BaCaBe₄N₄ (#125)
functional: r2SCAN+rVV10
cell volume per atom: 11.8 Å³/atom

Ti₂N₂ICl (#59)
functional: r2SCAN meta-GGA
cell volume per atom: 19.5 Å³/atom

Li₄MgSeO₆ (#5)
functional: r2SCANh
cell volume per atom: 8.5 Å³/atom

TiBrClF (#105)
functional: r2SCAN+rVV10
cell volume per atom: 21.7 Å³/atom

CsRhF4 (I4/mcm)
functional: r2SCAN meta-GGA
cell volume per atom: 16.5 Å³/atom

RbFeN₂ (#227)
functional: r2SCAN meta-GGA
cell volume per atom: 15.5 Å³/atom

Pb2LuTaO6 (R3)
functional: r2SCAN meta-GGA
cell volume per atom: 14.3 Å³/atom

Co2B2O5 (C2)
functional: r2SCAN meta-GGA
cell volume per atom: 13.2 Å³/atom
experiment: Co2B2O5 (P-1): volume = 9.73 Å³/atom (diffraction)

LaCuSb₂ (#129), no spin
functional: r2SCAN meta-GGA
cell volume per atom: 25.1 Å³/atom

RbAlSiO4 (P63)
functional: DFT (PBE)
cell volume per atom: 15.7 Å³/atom

CdZnMnTe₃ (#44)
functional: r2SCAN meta-GGA
cell volume per atom: 31.6 Å³/atom

D03-type vanadium-gallium
functional: DFT (PBE)
cell volume per atom: 13.9 Å³/atom

Cr₂SiB₂ (#59)
functional: r2SCAN meta-GGA
cell volume per atom: 9.0 Å³/atom

SrPbLu₂O₆ (#146)
functional: r2SCAN meta-GGA
cell volume per atom: 14.4 Å³/atom

KSc₂InS₄ (#10)
functional: r2SCAN+rVV10
cell volume per atom: 22.5 Å³/atom

Mg₂As₂O₅ (#15)
functional: DFT (PBE)
cell volume per atom: 17.7 Å³/atom

CuV₃S₆ (#146)
functional: r2SCAN meta-GGA
cell volume per atom: 17.7 Å³/atom

LaSbTe (#129)
functional: r2SCAN+rVV10
cell volume per atom: 31.2 Å³/atom

cobalt oxyhydroxide (CoO(OH)) (#31)
functional: r2SCAN+rVV10
cell volume per atom: 6.7 Å³/atom
experiment: CoO(OH) (P63/mmc): volume = 7.77 Å³/atom (diffraction)

beta-copper(I) tetraiodomercurate(II)
functional: DFT (PBE)
cell volume per atom: 34.9 Å³/atom
experiment: volume = 32.45 Å³/atom (diffraction)

CuZn₂GaTe₄ (#31)
functional: r2SCAN meta-GGA
cell volume per atom: 27.9 Å³/atom

K3BaFeO3 (Cmcm)
functional: r2SCAN meta-GGA
cell volume per atom: 22.0 Å³/atom

KBa₂IO₆ (#14)
functional: DFT (PBE)
cell volume per atom: 17.1 Å³/atom

Be3Mo4S11 (P-6)
functional: r2SCAN+rVV10
cell volume per atom: 18.9 Å³/atom

BaNiO₂ (#19)
functional: r2SCAN+U
cell volume per atom: 15.5 Å³/atom
experiment: BaNiO2 (Cmcm): volume = 15.58 Å³/atom (diffraction)

lithium perrhenate (LiReO₄) (#148)
functional: r2SCAN+rVV10
cell volume per atom: 17.1 Å³/atom
experiment: LiReO4 (P-1): volume = 14.47 Å³/atom (diffraction)

La₂YNi₃Sn₃ (#12)
functional: r2SCAN meta-GGA
cell volume per atom: 22.5 Å³/atom

Sr₃Ta₅O₁₅ (#123)
functional: r2SCAN meta-GGA
cell volume per atom: 13.6 Å³/atom

MnFeSi₂N₄ (#4)
functional: r2SCAN meta-GGA
cell volume per atom: 10.5 Å³/atom

Cu₃Ni₂SbO₆ (#12)
functional: r2SCAN meta-GGA
cell volume per atom: 11.6 Å³/atom

LaTaRu₄Ge₃ (#107)
functional: r2SCAN meta-GGA
cell volume per atom: 16.9 Å³/atom

CsCuBr3 (C2221)
functional: r2SCAN+rVV10
cell volume per atom: 29.9 Å³/atom
experiment: volume = 30.98 Å³/atom (diffraction)